First-principles data

We ran r2SCAN+rVV10 on BaLa2MnSe5 in I4/mcm and found that its frequency of the highest phonon mode is 296 1/cm, its maximum ωLO(Γ) is 296 1/cm, its DOS-weighted average phonon frequency ωav is 120 1/cm, its Debye temperature θD from the average phonon frequency is 230 K, its width of the largest phonon bandgap is 40 1/cm and its ZPVE is 22.3 meV atom⁻¹.
We ran r2SCAN+rVV10 on Ba₂GeTe₅ in Cm, no. 8 and found that its frequency of the highest phonon mode is 245 1/cm, its DOS-weighted average phonon frequency ωav is 91 1/cm, its Debye temperature θD from the average phonon frequency is 176 K, its width of the largest phonon bandgap is 40 1/cm, its ZPVE is 17.0 meV atom⁻¹ and its cV(298 K) is 0.198 J/g·K.
We ran r²SCAN on Lu3AlO6 in R-3 and found that its frequency of the highest phonon mode is 678 1/cm, its maximum ωLO(Γ) is 676 1/cm, its DOS-weighted average phonon frequency ωav is 352 1/cm, its Debye temperature θD from the average phonon frequency is 675 K, its width of the largest phonon bandgap is 57 1/cm and its ZPVE is 65.4 meV atom⁻¹.
We ran r2SCAN+rVV10 on C₈H₁₀Br₂MnN₄O₂ in C2/c, no. 15 and found that its frequency of the highest phonon mode is 3661 1/cm, its maximum ωLO(Γ) is 3661 1/cm, its DOS-weighted average phonon frequency ωav is 1018 1/cm, its Debye temperature θD from the average phonon frequency is 1953 K, its width of the largest phonon bandgap is 1522 1/cm and its ZPVE is 189.4 meV atom⁻¹.
When C₇H₆BFO₃ in P-1, no. 2 is calculated with r2SCAN+rVV10, the frequency of the highest phonon mode is 3424 1/cm, the maximum ωLO(Γ) is 3424 1/cm, the DOS-weighted average phonon frequency ωav is 1042 1/cm, the Debye temperature θD from the average phonon frequency is 1999 K, the width of the largest phonon bandgap is 1352 1/cm and the ZPVE is 193.8 meV atom⁻¹.
When Ba2Ag(BO3)2 in C2/m is calculated with r²SCAN (remark: may be too low, without LO-TO splitting), the frequency of the highest phonon mode is 1358 1/cm.
When TaScSbO₆ in P4₂nm, no. 102 is calculated with r²SCAN (remark: has imaginary modes; may be too low, without LO-TO splitting), the frequency of the highest phonon mode is 766 1/cm.
When TiZrCuO₅ in P2₁2₁2₁, no. 19 is calculated with r²SCAN, the frequency of the highest phonon mode is 844 1/cm, the maximum ωLO(Γ) is 791 1/cm, the DOS-weighted average phonon frequency ωav is 368 1/cm, the Debye temperature θD from the average phonon frequency is 707 K, the width of the largest phonon bandgap is 0 1/cm and the ZPVE is 68.5 meV atom⁻¹.
We ran r²SCAN on beryllium diphosphide in P4₁2₁2, no. 92 and found that its frequency of the highest phonon mode is 631 1/cm, its maximum ωLO(Γ) is 628 1/cm, its DOS-weighted average phonon frequency ωav is 392 1/cm, its Debye temperature θD from the average phonon frequency is 753 K, its width of the largest phonon bandgap is 45 1/cm and its ZPVE is 73.0 meV atom⁻¹.
When In₂PtCa in Cmcm, no. 63 is calculated with r²SCAN, the frequency of the highest phonon mode is 204 1/cm, the DOS-weighted average phonon frequency ωav is 118 1/cm, the Debye temperature θD from the average phonon frequency is 226 K, the width of the largest phonon bandgap is 0 1/cm, the ZPVE is 21.9 meV atom⁻¹ and the cV(298 K) is 0.208 J/g·K.
We ran r2SCAN+U on MnAg₃F₈ in C222, no. 21 (remark: has imaginary modes; may be too low, without LO-TO splitting) and found that its frequency of the highest phonon mode is 632 1/cm.
We ran r²SCAN on Sr2AlO3F in P4/nmm and found that its frequency of the highest phonon mode is 743 1/cm, its maximum ωLO(Γ) is 743 1/cm, its DOS-weighted average phonon frequency ωav is 319 1/cm, its Debye temperature θD from the average phonon frequency is 613 K, its width of the largest phonon bandgap is 0 1/cm and its ZPVE is 59.4 meV atom⁻¹.
When YCrW2O8 in P2/c is calculated with r2SCAN+U, the frequency of the highest phonon mode is 820 1/cm, the maximum ωLO(Γ) is 808 1/cm, the DOS-weighted average phonon frequency ωav is 372 1/cm, the Debye temperature θD from the average phonon frequency is 714 K, the width of the largest phonon bandgap is 0 1/cm and the ZPVE is 69.3 meV atom⁻¹.
We ran r2SCAN+rVV10 on Ho2CdS4 in Fd-3m and found that its frequency of the highest phonon mode is 347 1/cm, its DOS-weighted average phonon frequency ωav is 182 1/cm, its Debye temperature θD from the average phonon frequency is 349 K, its width of the largest phonon bandgap is 19 1/cm, its ZPVE is 33.8 meV atom⁻¹ and its cV(298 K) is 0.283 J/g·K.
We ran r2SCAN+rVV10 on AgGaGeSe4 in I-4 and found that its frequency of the highest phonon mode is 292 1/cm, its maximum ωLO(Γ) is 291 1/cm, its DOS-weighted average phonon frequency ωav is 150 1/cm, its Debye temperature θD from the average phonon frequency is 289 K, its width of the largest phonon bandgap is 19 1/cm and its ZPVE is 28.0 meV atom⁻¹.
We ran r²SCAN on YPtSb in F-43m and found that its frequency of the highest phonon mode is 205 1/cm, its maximum ωLO(Γ) is 187 1/cm, its DOS-weighted average phonon frequency ωav is 129 1/cm, its Debye temperature θD from the average phonon frequency is 248 K, its width of the largest phonon bandgap is 27 1/cm and its ZPVE is 24.1 meV atom⁻¹. In the lab, it shows a Debye temperature of 283 K (polycrystal, 92.4% dense, from elastic constants, from ultrasonic pulse-echo speeds of sound).